Bi$_{6}$PtIr$_{7}$Sb$_{3}$S$_{7}$ in R3; hybrid DFT (HSE06); calculated minimum direct band gap 1.01 eV
holmium nickel tantalum oxide (Ho$_{3}$Ni$_{2}$TaO$_{9}$) in P2$_{1}$/c; r²SCAN+U; bulk modulus B$_{0}$ 183 GPa
InGeTe$_{2}$ in P4/mmm; DFT (r2SCAN); volume per atom 28 Å^3/atom
Ba$_{3}$Si$_{4}$P$_{6}$ in P2$_{1}$/m; r²SCAN+rVV10; formation energy -0.8 eV atom⁻¹
Zn$_{2}$Sb$_{3}$As in P2$_{1}$/c, temperature: 300; Boltzmann equation in PET-MAD, on a structure that the potential relaxed and DFT didn't; average lattice thermal conductivity at 300 K from the Boltzmann transport equation with a machine-learned potential 6.59 W/(m·K); phonon thermal conductivity in the direction of highest conductivity at 300 K from Boltzmann transport calculations with an ML potential 7.79 W/(m·K); lattice contribution to the thermal conductivity at 300 K, minimized over direction (Boltzmann equation, ML interatomic potential) 5.88 W/(m·K); MLIP-based Boltzmann-transport lattice thermal conductivity anisotropy (highest/lowest direction) at 300 K 1.33; MLIP-BTE average κ$_{lat}$ at 300 K with no isotope scattering 6.66 W/(m·K); mean frequency-normalised phonon linewidth at 300 K from MLIP-based Boltzmann transport 0.93 %
intermetallic TiNb$_{2}$Cu(001) surface in P4/nmm; DFT (r2SCAN); surface energy 2.1 J/m2
chalcopyrite magnesium silicon arsenide; DD-r²SCANH with spin-orbit coupling; offset of the lowest direct gap above the band gap computed with DD-r²SCANH 0.00 eV
half-Heusler MgLiP; an optimally tuned hybrid (PBE-based); calculated energy difference ΔE$_{g}$ between the smallest direct and fundamental band gaps using the optimally tuned (OT) hybrid 1.19 eV; tuned short-range Fock exchange fraction α 30.1 %; Wannier function spread (tuning orbital) 2.78 Å²
stannite CdCu$_{2}$SiTe$_{4}$, temperature: 300, mass of: Cd, mass: 52.0; Boltzmann equation in r²SCAN, with Cd's mass set to 52; off-diagonal share of the phonon thermal conductivity at 300 K from r2SCAN Boltzmann transport with one atomic species assigned a different mass 1.49 %; four-phonon scattering fraction for heat-carrying modes at 300 K from the Boltzmann transport equation with r2SCAN and an altered atomic mass for one element 17.0 %; Λ$_{50}$ at 300 K (phonon BTE, r2SCAN, mass of one element changed) 108.4 nm; a-axis lattice thermal conductivity κ$_{lat}$ at 300 K with mass substitution on one element (r2SCAN, phonon BTE) 6.21 W/(m·K); κ$_{L}$ along b at 300 K (r2SCAN, phonon BTE, modified mass for one element) 6.21 W/(m·K); lattice thermal conductivity along the c axis at 300 K (BTE, r2SCAN, one element's mass modified) 4.89 W/(m·K)
zinc antimonite (ZnSb$_{2}$O$_{4}$) in P4$_{2}$/mbc, temperature: 900, carriers: holes, doping: 19; DFT (r2SCAN); p-type power factor anisotropy at 900 K (AMSET, best-axis peak over worst-axis value at the same doping) 2.6; p-type zT_max at 900 K for an assumed κ$_{lat}$ 0.29; hole deformation potential 1.0 eV; ε$_{∞}$ (AMSET input) 4.5; static dielectric constant ε$_{s}$ (AMSET input) 10.9; effective energy of the polar optical phonons 46 meV
ruthenium rhodium silicide (RuRh$_{2}$Si$_{4}$) in I4$_{1}$/a, temperature: 300; Boltzmann equation in PET-MAD, on a structure that the potential relaxed and DFT didn't; average lattice thermal conductivity at 300 K from the Boltzmann transport equation with a machine-learned potential 9.27 W/(m·K); phonon thermal conductivity in the direction of highest conductivity at 300 K from Boltzmann transport calculations with an ML potential 9.74 W/(m·K); lattice contribution to the thermal conductivity at 300 K, minimized over direction (Boltzmann equation, ML interatomic potential) 9.04 W/(m·K); MLIP-based Boltzmann-transport lattice thermal conductivity anisotropy (highest/lowest direction) at 300 K 1.08; MLIP-BTE average κ$_{lat}$ at 300 K with no isotope scattering 9.35 W/(m·K); mean frequency-normalised phonon linewidth at 300 K from MLIP-based Boltzmann transport 1.20 %
TaTiHf$_{2}$Pb$_{2}$SrKS$_{12}$ in Pm; DFT (r2SCAN); calculated VBM–CBM gap 0.7 eV
HgZnSe2 in I-42d; r²SCAN+rVV10; volume per atom 25 Å^3/atom
rocksalt quicklime; DFT (r2SCAN); volume per atom 14 Å^3/atom [measured: volume 13.95 Å³/atom (298 K, diffraction)]
vanadium dioxide(M1), (011) surface plane; DFT (r2SCAN); surface energy 0.3 J/m2
BeLa$_{2}$SiO$_{6}$ in C2; DFT (r2SCAN); formation energy -3.4 eV atom⁻¹
Os2NBr8 in C2/m; rev-vdW-DF2; formation energy -0.1 eV atom⁻¹
cesium cadmium antimonide (CsCdSb) in P6$_{3}$/mmc, temperature: 300; Boltzmann equation in PET-MAD, on a structure that the potential relaxed and DFT didn't; average lattice thermal conductivity at 300 K from the Boltzmann transport equation with a machine-learned potential 2.08 W/(m·K); phonon thermal conductivity in the direction of highest conductivity at 300 K from Boltzmann transport calculations with an ML potential 2.57 W/(m·K); lattice contribution to the thermal conductivity at 300 K, minimized over direction (Boltzmann equation, ML interatomic potential) 1.09 W/(m·K); MLIP-based Boltzmann-transport lattice thermal conductivity anisotropy (highest/lowest direction) at 300 K 2.35; MLIP-BTE average κ$_{lat}$ at 300 K with no isotope scattering 2.09 W/(m·K); mean frequency-normalised phonon linewidth at 300 K from MLIP-based Boltzmann transport 1.60 %
aluminum hafnium nitride (AlHf$_{6}$N$_{4}$) in P6$_{3}$/mmc; DFT (r2SCAN); magnetization M 0.0 Bohr magnetons per atom
B$_{22}$P$_{3}$Se$_{4}$ in P-3m1; MPB, on r²SCAN with the gap of HSE06; minimum wavelength for anomalous GVD in a waveguide 511 nm
orthorhombic iron disilicide(101) surface, nonmagnetic calculation; DFT (r2SCAN); surface energy 1.9 J/m2
nickel beryllium silicide (Ni$_{2}$BeSi) in Fm-3m; DFT (PBEsol); volume per atom 10 Å^3/atom
CaTiV2O8 in P21/m; DFT (r2SCAN); calculated VBM–CBM gap 2.6 eV
orthorhombic zinc tin nitride in Pna2$_{1}$; r²SCAN+rVV10; volume per atom 13 Å^3/atom